DFT results

(001) B1 ZrC surface, d_slab = 7.1 Å / LDA / work function Φ 4.16 eV [experiment: ZrC (Fm-3m): work function 3.8 eV]
keatite (SiO2) [P4_32_12, no. 96] / MACE-MPA-0+D3(BJ) (machine-learned potential) (remark: doubtful: it relaxed to a cell whose proportions differ from the given one's by over 8%) / E_form -2.99 eV per atom [experiment: SiO2 (α-quartz, P3121): formation enthalpy -910.4 kJ/mol, or -3.145 eV/atom (single crystal, 298 K)]
2H beta-GaSe, free-standing 2D crystal, 3-layer slab / LDA (VWN) / computed band gap E_g 1.10 eV [experiment: GaSe (P63/mmc): band gap 3.5 eV (film, doped, 1 layer, 77 K, scanning tunnelling spectroscopy)]
InGaAlN3 [P3m1], (11-20) surface, 9.9 Å film / PBE+D3 / computed band gap E_g 0.96 eV
(11-20) AlB2P2Sb surface [P3m1, no. 156], d_slab = 3.6 Å / rSCAN (remark: doubtful: it includes the strain energy of another functional's geometry) / surface formation energy 0.64 J m⁻²
ThTl3, (111) slab, about 11 Å thick, with lanthanum in place of the outermost thorium / PBEsol / average nearest-neighbor distance 3.307 Å / out-of-plane distance between the outermost atoms 8.391 Å / distance from a substituted site to the nearest host atom in the film 3.306 Å
Ru2GeSi [P4/mmm], (110) surface, 4.2 Å film / PBEsol / surface formation energy 1.90 J m⁻²
ordered In0.5Ga0.5S [R3m, no. 160], neutral vacant indium site, 28 atoms per supercell / PBE+D3(BJ) / mean outward displacement of first-shell atoms from the defect site -0.465 Å / maximum change in position of a host atom 1.740 Å
Al12As9SbP2 [Pm, no. 6], neutral vacant arsenic site (site 1 of 6), 24 atoms per supercell / LAK (remark: doubtful) / M_tot per cell 1 Bohr magnetons
(11-20) β-NaS surface [P6_3/mmc, no. 194], d_slab = 6.8 Å / PBE / average nearest-neighbor distance 2.460 Å / film thickness t from the outermost nuclear positions 4.519 Å / separation of the closest pair of atoms 2.165 Å
(010) ordered AlP0.5Sb0.5 surface [Cm, no. 8], d_slab = 6.2 Å / LDA / electron affinity (EA) 5.11 eV
InAlS3 [R3c, no. 161] / PBE (remark: doubtful: it includes the strain energy of another functional's geometry) / E_form -0.79 eV per atom
ordered CdSe0.75S0.25 [Cm, no. 8] / PBE / lattice constant a 16.03 Å / unit-cell parameter b 4.339 Å / cell length c 7.515 Å / mass density 5.168 g/cm³ / average nearest-neighbor distance 2.630 Å / mean S–neighbor distance (4 nearest neighbors) 2.597 Å
(001) AgPdMn2As2 surface [P-4m2, no. 115], d_slab = 6.5 Å / PBEsol (remark: not the ground state) / density of electronic states g(E) within roughly 0.2 eV on either side of the Fermi level 0.264 states/eV per atom / degree of spin polarisation around E_F 60.43 % / maximum local spin moment 3.917 Bohr magnetons
beta1-Cu3Al / PBE / density of electronic states g(E) within roughly 0.2 eV on either side of the Fermi level 0.277 states/eV per atom / Fermi velocity averaged over the Fermi surface 11.58 10⁵ m/s
Ag3Cu3AlSn [Pm, no. 6] / PBE / density of electronic states g(E) within roughly 0.4 eV on either side of the Fermi level 0.288 states/eV per atom